{"compound": "LaAgSb", "space_group": "P63/mmc", "method": "HSE06 hybrid DFT", "volume [Å³ per atom]": 26.5}
{"compound": "Ti2Sn", "space_group": "P63/mmc", "method": "r2SCAN meta-GGA", "volume [Å³ per atom]": 18.1, "measured": "volume 17.81 Å³/atom (diffraction)"}
{"compound": "Li2SrSiS4", "space_group": "I-42m", "method": "GGA-PBEsol", "volume [Å³ per atom]": 19.9}
{"compound": "Ag2CdSiSe4", "space_group": "I-42m", "system": "-1% axial strain in the [001] direction", "method": "r2SCAN meta-GGA", "volume [Å³ per atom]": 25.7}
{"compound": "L12 TiPt3", "space_group": "Pm-3m", "method": "MS-PBEl", "volume [Å³ per atom]": 14.8, "measured": "volume 14.80 Å³/atom (diffraction)"}
{"compound": "A15 Nb3Rh", "method": "GGA-PBEsol", "volume [Å³ per atom]": 16.6, "measured": "volume 16.73 Å³/atom (diffraction)"}
{"compound": "NbRh2Al", "space_group": "P4/mmm", "method": "r²SCAN+rVV10+SOC", "volume [Å³ per atom]": 14.3}
{"compound": "La2Cu2Al5Ga", "space_group": "Amm2", "method": "r2SCAN meta-GGA", "volume [Å³ per atom]": 19.4}
{"compound": "SrAuCuSi2", "space_group": "I-4m2", "system": "-0.8% axial strain in the [001] direction", "method": "GGA-PBEsol", "volume [Å³ per atom]": 18.1}
{"compound": "MgHgZnCdTe4", "space_group": "Cm", "method": "r2SCAN meta-GGA", "volume [Å³ per atom]": 33.2}
{"compound": "BaZn", "space_group": "Pm-3m", "method": "HISS", "volume [Å³ per atom]": 35.3}
{"compound": "LaPtGa3", "space_group": "I4mm", "method": "PET-OMAD-S (machine-learned potential)", "volume [Å³ per atom]": 19.5}